Calculated properties

Crystal & Symmetry & Theory & Remark & Result & experiment \\
\hline
BiO4Ta & Pnc2 & r²SCAN shifted to the HSE06 gap+SOC & - & long-wavelength refractive index 2.31; high-frequency dielectric constant 5.34; refractive index at 589 nm 2.40; long-wavelength birefringence 0.225; birefringence at a wavelength of 589 nm 0.264; Abbe's number 20 & - \\
NiRhSr6 & C2/m & r²SCAN+rVV10 & - & stiffness matrix element C44 9.4 GPa; stiffness matrix element C55 14.5 GPa; stiffness matrix element C66 9.7 GPa; stiffness matrix element C15 -3.1 GPa; stiffness matrix element C25 0.7 GPa; stiffness matrix element C35 -1.4 GPa & - \\
RhIn4 & P4/mmm & r2SCAN & - & Rh 4d projected DOS at the Fermi level (states/eV per Rh atom) 0.57; In 5s projected DOS at the Fermi level (states/eV per In atom) 0.076; In 5p projected DOS at the Fermi level (states/eV per In atom) 0.44 & - \\
Cl3F2Sb & I-4 & r²SCAN+rVV10 & - & V/N 23.9 Å3/atom & volume = 25.94 Å³/atom (diffraction) \\
Ag8In3Sr3 & C2/m & r2SCAN & - & average Bader volume per Sr atom 19.9 Å³; average Bader volume per Ag atom 24.4 Å³; average Bader volume per In atom 25.9 Å³ & - \\
Zr6Pd5Au & C2/m & r2SCAN & - & n(Zr 4d) per atom summed over filled states 3.0; occupied Zr 4d band centre relative to E_F -2.12 eV; n(Pd 4d) per atom summed over filled states 9.2; occupied Pd 4d band centre relative to E_F -3.70 eV; n(Au 5d) per atom summed over filled states 9.5; occupied Au 5d band centre relative to E_F -5.49 eV & - \\
Ag2Mg4Zn & R-3m & r2SCAN & - & ρ × λ (worst axis) 13.9 ×10⁻¹⁶ Ω m² & - \\
Ga2MnNb & P4/mmm & r2SCAN & - & magnitude of C_Q(Mn) 42.5 MHz; max. NQR freq. (Mn) 12.8 MHz; V_zz at the Ga nucleus -7.67 ×10²¹ V/m²; gallium electric field gradient (EFG) asymmetry parameter 0.81; magnitude of C_Q(Ga) 31.7 MHz; max. NQR freq. (Ga) 17.5 MHz & - \\
Ce3ClGa4 & I4/mcm & r2SCAN & - & average partial charge on cerium by Bader partitioning 1.40 e; average partial charge on gallium by Bader partitioning -0.83 e; average partial charge on chlorine by Bader partitioning -0.90 e & - \\
GeNdRbS4 & P21/m & r²SCAN+rVV10 & - & ΔH_f -1.49 eV/atom & - \\
GeSnTm & Cmcm & r2SCAN & - & R at λ = 450 nm 50 %; R at λ = 550 nm 50 %; R at λ = 633 nm 56 %; R at λ = 650 nm 56 % & - \\
Na2O3Pt & Fddd & r2SCAN & - & average electron effective mass 2.00 m₀ & - \\
YBiO4 & C2/c & r2SCAN & - & hole effective mass at 3° from the c* axis 2.8 m₀; m_h at 3° to [100] 4.0 m₀; m_h* along b 4.7 m₀ & - \\
Cr3I7Te & P3m1 & r²SCAN+U+rVV10 & - & effective density of states for holes at T = 300 K 4.6e+19 cm^-3; splitting between the top valence band and the next same-spin band 0.01 eV; depth of the opposite-spin valence-band top below the VBM 0.12 eV & - \\
Rb3TaTe2Se2 & Fmm2 & r²SCAN+rVV10 & - & energy offset between the first and second valence bands 0.10 eV & - \\
Ba4Ga5SnSr & P-6m2 & r2SCAN & metallic, and in good metals electrons carry most of the heat & K/μ 1.39; compressional wave velocity 3.49 km/s; v_t 2.11 km/s; v_m 2.34 km/s; θ_Debye 223 K; minimum lattice thermal conductivity κ_min 0.44 W m⁻¹ K⁻¹ & - \\
AuIn2LiTe4 & I-42m & r²SCAN+rVV10 & - & energy above the ground-state hull 33 meV per atom; cohesive energy of the solid 3.08 eV/atom; density 6.04 g cm⁻³; DFT+SOC formation energy -0.475 eV/atom & - \\
Cl3HgNp & P-1 & r²SCAN+rVV10 shifted to the HSE06 gap & - & long-wavelength refractive index 2.04; high-frequency dielectric constant 4.14; refractive index at 589 nm 2.12; long-wavelength birefringence 0.118; birefringence at a wavelength of 589 nm 0.159; Abbe's number 13 & - \\
Zr2Ga & I4/mcm & r2SCAN & - & bulk modulus 112 GPa & - \\
Mn2Rh3Zn & Cmmm & r2SCAN & - & logarithmic volume derivative of the magnetic moment 0.55; bulk modulus 182 GPa & - \\
DyNiZn & P-62m & r2SCAN & - & n(Dy 5d) per atom summed over filled states 2.5; occupied Dy 5d band centre relative to E_F -2.28 eV; n(Ni 3d) per atom summed over filled states 9.0; occupied Ni 3d band centre relative to E_F -1.84 eV; n(Zn 3d) per atom summed over filled states 9.9; occupied Zn 3d band centre relative to E_F -7.25 eV & - \\
S3Zr & P21/m & r²SCAN+rVV10 & - & electron effective mass along [010] 0.38 m₀; electron effective mass m_e* at 4° from a 1.2 m₀; electron effective mass at 4° from c* 6.6 m₀ & - \\
AuF2O6S2 & P-1 & HSE06 & - & calculated E_gap 2.59 eV & - \\
AlF6In & P-31c & r2SCAN & - & in-plane (ab) hole effective mass 11 m₀; hole effective mass along c 11 m₀ & - \\